Computed values

crystal & space group & case & measured & method & remark & result \\
\hline
ScGaAl2N4 & P-42m & +1.5% biaxial strain in the (001) plane, other dimensions held & - & HSE & - & computed lowest direct bandgap 4.433 eV \\
YCsTe₂ & P6₃/mmc & lattice fixed to that of CsLaTe₂ & - & r²SCAN & - & ⟨d_NN⟩ 3.384 Å; mean bond length between the Y site and its 6 nearest neighbours 3.195 Å \\
SrSn2 & Pnma & - & - & optB88-vdW & - & near-Fermi-level density of states (DOS, window half-width ≈ 0.4 eV) 0.309 states/eV per atom \\
NbAgCo2Ni2 & Imm2 & - & - & MACE-MPA-0 (machine-learned potential) & - & speed of sound (shear waves, polycrystal) 3.084 km s⁻¹; Θ_D (elastic) 438.1 K \\
GaAl₃In₂As₄P₂ & Cm & at a pressure of 3 GPa & - & GGA-PBEsol & without LO-TO splitting & highest-frequency Γ mode without LO–TO splitting 406 cm-1 \\
Li2MgSnSe4 & P2/m & - & - & PET-OMat-S (machine-learned potential) & - & softest optical mode frequency at q = 0 (negative if unstable) 56.33 cm-1 \\
Pt₄Ir & I4/m & uniaxial strain ε = -1% along [110] & - & r²SCAN & - & c lattice constant 3.935 Å; density 21.51 g/cm^3; ⟨d_NN⟩ 2.737 Å; shortest Pt–neighbor distance in the first coordination shell 2.734 Å; largest Pt–ligand distance in the first coordination shell 2.806 Å; mean ε_trans 0.371 % \\
Al₃In₃N₂As₄ & P3m1 & - & - & GGA-PBEsol & - & near-Fermi-level density of states (DOS, window half-width ≈ 0.4 eV) 0.070 states/eV per atom; modulus of rigidity (Hill average) 35.17 GPa; Hill-averaged Young's modulus 91.83 GPa; elastic constant C11 130.9 GPa; elastic constant C12 51.70 GPa; elastic constant C13 46.74 GPa \\
HfNb3CN2 & Imm2 & - & - & GGA-PBEsol & without LO-TO splitting & highest-frequency Γ mode without LO–TO splitting 665 cm-1 \\
InBa₅ & P4/mmm & +2.4% biaxial strain parallel to (100) & - & HSE & without LO-TO splitting & highest-frequency Γ mode without LO–TO splitting 76 cm-1 \\
Ag₄Cl₃Br & I4̄2m & uniaxial strain ε = -0.75% along [001] & - & MACE-MPA-0 (machine-learned potential) & - & average volume per atom 29.0 A^3/atom \\
CuCo₃Ca₂ & R3̄m & - & - & r²SCAN & - & near-Fermi-level density of states (DOS, window half-width ≈ 0.2 eV) 0.609 states/eV per atom; spin polarization near E_F -52.72 %; largest single-site spin moment (m_max) 1.603 Bohr magnetons \\
TiScN₂ & R3̄m & - & - & r²SCAN & - & near-Fermi-level density of states (DOS, window half-width ≈ 0.2 eV) 0.322 states/eV per atom; mean Fermi velocity ⟨v_F⟩ 5.815 10⁵ m/s; Drude ħω_p (rms average over x, y and z) 5.712 eV; Drude ħω_p (ab-plane component) 5.767 eV; ħω_p,c 5.601 eV; direction-averaged ρλ 9.736 10⁻¹⁶ Ω m² \\
Au₂Fr₂SeS & Amm2 & - & - & PET-MAD-S 1.6 (machine-learned potential) & doubtful: it relaxed to a cell whose proportions differ from the given one's by over 8% & E_mix (ref. FrAuSe and FrAuS, both Cmcm) 1.232 meV atom⁻¹ \\
Ga3InN4 & R3m & - & Ga3InN4 (alloy, P63mc): band gap 2.55 eV (film, 105 nm, 295 K, optical transmission) & GGA-PBEsol & - & computed lowest direct bandgap 0.558 eV \\
NiTi₂ & I4/mmm & - & - & HISS & - & computed electronic band gap 0.00 eV \\
Ga₂NiRhBa & I4̄m2 & - & - & PET-OMat-S (machine-learned potential) & - & elastic constant C44 33.66 GPa; Poisson's ratio (Hill) 0.303; v_L (polycrystal) 3.492 km s⁻¹; speed of sound (shear waves, polycrystal) 1.858 km s⁻¹; Θ_D (elastic) 223.9 K \\
AlGaN₂ & P4/nmm & biaxially strained by +1.6% in the (001) plane, cell otherwise fixed & - & sX-LDA & - & computed electronic band gap 2.72 eV \\
Sc₇YSr₄O₁₆ & Pm & - & - & GGA-PBEsol & - & enthalpy of formation -3.43 eV atom⁻¹ \\
AlInAg₂Se₄ & I4̄ & - & - & GGA-PBEsol & - & elastic constant C33 67.62 GPa; elastic constant C44 21.36 GPa; Poisson's ratio (Hill) 0.372; v_L (polycrystal) 3.811 km s⁻¹; speed of sound (shear waves, polycrystal) 1.718 km s⁻¹; Θ_D (elastic) 195.6 K \\
tolovkite (IrSbS) & P213 & - & - & PET-OMAD-S (machine-learned potential) & - & modulus of rigidity (Hill average) 86.92 GPa; Hill-averaged Young's modulus 218.3 GPa; elastic constant C11 290.6 GPa; elastic constant C12 78.01 GPa; elastic constant C44 75.95 GPa; Poisson's ratio (Hill) 0.256 \\
Zn6MgS6Se & R3m & - & - & HSE & - & computed lowest direct bandgap 2.775 eV; hole effective mass m_h* harmonically averaged over directions 0.450 m_0 \\
ZrBaN₂ & P4/nmm & at a pressure of 12 GPa & ZrBaN2 (P4/nmm) at ambient pressure: band gap 1.97 eV (polycrystal, optical absorption edge) & DD-PBE0 & - & computed electronic band gap 1.87 eV \\
Ir₂As₂TeSe & P2₁ & - & - & GGA-PBEsol & - & enthalpy of formation -0.48 eV atom⁻¹ \\
Sc2IrSn & P4/mmm & - & - & GGA-PBEsol & - & resistivity ρ at 300 K 27.4 micro-ohm cm \\
AgH₄WNS₄ & I4̄ & - & - & r²SCAN+rVV10 & - & computed electronic band gap 1.84 eV \\
AuCu2Zn & I-4m2 & - & - & r²SCAN+rVV10 & - & near-Fermi-level density of states (DOS, window half-width ≈ 0.2 eV) 0.278 states/eV per atom; mean Fermi velocity ⟨v_F⟩ 11.68 10⁵ m/s \\
EuFeCoP2 & I-4m2 & - & - & MACE-MPA-0 (machine-learned potential) & without LO-TO splitting & highest-frequency Γ mode without LO–TO splitting 387 cm-1 \\
AgLiSO₄ & I4̄ & - & - & GGA-PBEsol & - & softest optical mode frequency at q = 0 (negative if unstable) 85.28 cm-1; average high-frequency dielectric constant 2.670; lattice thermal conductivity (κ_xx + κ_yy + κ_zz)/3 at 300 K 1.159 W/m·K; phonon thermal conductivity perpendicular to the c-axis at 300 K 1.140 W/m·K; lattice thermal conductivity in the c direction at 300 K 1.195 W/m·K; isotopically pure lattice thermal conductivity κ_pure at 300 K, averaged over x, y and z 1.159 W/m·K \\
CrV₇ & I4/mmm & - & - & PET-OMat-S (machine-learned potential) & - & average volume per atom 13.2 A^3/atom \\
Mn₃Hg₂S₂Te₃ & R3m & - & - & GGA-PBEsol & not the ground state & average volume per atom 27.8 A^3/atom \\
ZrMo₄N₄ & I4/m & - & - & GGA-PBEsol & - & softest optical mode frequency at q = 0 (negative if unstable) -76.64 cm-1 \\